Simulation summary

HSE06+D3(BJ) run on SbSe2 (P-3m1, trigonal), 2D sheet, number of layers: 3 finished: vacuum work function = 5.48 eV
r²SCAN+D3(BJ)-ATM+SOC run on CaPtAl (Pnma), (100) surface, 10.6 Å film (remark: doubtful) finished: density of electronic states g(E) within roughly 0.2 eV on either side of the Fermi level = 0.566 states/eV per atom
DFT-r2SCAN run on Hf2Zr2C3 (001) surface (P-1, triclinic), slab thickness = 11.2 Å finished: mean distance to the closest neighbouring atom = 2.231 angstrom, film thickness (nucleus to nucleus) = 9.576 angstrom, minimum atomic pair distance r_min = 2.198 angstrom
PET-OMat-S (machine-learned potential) run on SrRhAs (P63/mmc) finished: formation energy from the elements = -0.80 eV atom⁻¹
DFT-PBEsol run on MgYAl, film with its surfaces parallel to the (10-10) planes, t ≈ 9 Å, outermost Y atoms replaced with La finished: mean distance to the closest neighbouring atom = 2.964 angstrom, vertical height h between the lowest and highest atoms = 7.774 angstrom, distance from a substituted site to the nearest host atom in the film = 3.060 angstrom
DFT-HSE06 run on ZrGe (Pnma, orthorhombic), Ta at the Zr position, 1-in-16 replacement (remark: doubtful: the average over energy may be far from the value at the Fermi level itself, and can even change the other way) finished: density of electronic states g(E) within roughly 0.4 eV on either side of the Fermi level = 0.241 states/eV per atom
HISS+SOC run on RbIO3 (Pmn21, orthorhombic) finished: calculated minimum direct energy gap = 4.590 eV; vs experiment: RbIO3 (R3m): optical gap 4.0 eV (at an unstated temperature)
DFT-HSE06 run on AgSn4Se5 (110) surface (I4/m, tetragonal), slab thickness = 19.6 Å finished: vacuum work function = 4.77 eV
BEEF-vdW run on BaAl2Te4 (100) surface (P4/nbm, tetragonal), slab thickness = 4.2 Å finished: ionization potential (IP) = 5.42 eV
rev-vdW-DF2 run on ZrNi4P2 (P42/mnm, tetragonal), Hf at the Zr position, 1-in-4 replacement (remark: doubtful: it includes the strain energy of another functional's geometry) finished: substitution energy E_sub = 0.13 eV
DFT-PBEsol run on Fe6CoPt (Pmmm), Ru substituting for Co, 1 in 4 finished: substitution energy E_sub = 0.67 eV
HISS run on Ga6As5Sb (P3m1, trigonal) finished: calculated largest energy gap near the Fermi level = 0.778 eV, calculated energy gap between occupied and unoccupied states = 0.778 eV
r²SCAN+SOC run on Sr2MgAu (110) surface (P4/mmm, tetragonal), slab thickness = 13.4 Å (remark: doubtful: it includes the strain energy of another functional's geometry) finished: surface energy σ = 0.54 J/m^2
DFT-r2SCAN run on L12 TiPt3, Mo at the Ti position, 1-in-8 replacement finished: substitution energy E_sub = 3.25 eV
DFT-PBEsol run on Ca6Ir6Al2Ga (Immm, orthorhombic) finished: volume = 20.0 A^3/atom
HISS+SOC run on 2H-BaNiO3 (P63/mmc, hexagonal) finished: incompressibility = 105 GPa
DFT-PBEsol run on V2GeO6 (100) surface (C2/m, monoclinic), slab thickness = 13.8 Å finished: net spin moment = 0.22 μ_B/atom
SG4 run on Ga2STe2 (Imm2, orthorhombic) finished: calculated band gap = 1.47 eV
SCAN+rVV10 run on Y2VO5 (C2/c, monoclinic), N at the O position (site 2 of 5), 1-in-20 replacement finished: net spin magnetic moment per cell = 3 μB, max. atomic spin moment ms = 0.909 μB
DFT-r2SCAN run on Ti6VRh5 (Cmmm), (010) surface, 19.3 Å film finished: mean distance to the closest neighbouring atom = 2.610 angstrom, film thickness (nucleus to nucleus) = 17.36 angstrom, minimum atomic pair distance r_min = 2.518 angstrom
r²SCAN+rVV10 run on post-perovskite MgGeO3 (Cmcm), (110) surface, 10.8 Å film finished: ionization potential (IP) = 6.45 eV
HSE03 run on PtAu2Sn3 (R-3c, rhombohedral), Ga at the Sn position, 1-in-12 replacement finished: density of electronic states g(E) within roughly 0.4 eV on either side of the Fermi level = 0.317 states/eV per atom
DFT-HSE06 run on SnGe4Si7 (P3m1, trigonal), neutral interstitial Sn, 36-atom supercell, elemental reference states (remark: doubtful: it includes the strain energy of another functional's geometry) finished: formation enthalpy = 3.83 eV
DFT-r2SCAN run on Y2S2Se (Immm, orthorhombic) finished: volume = 27.7 A^3/atom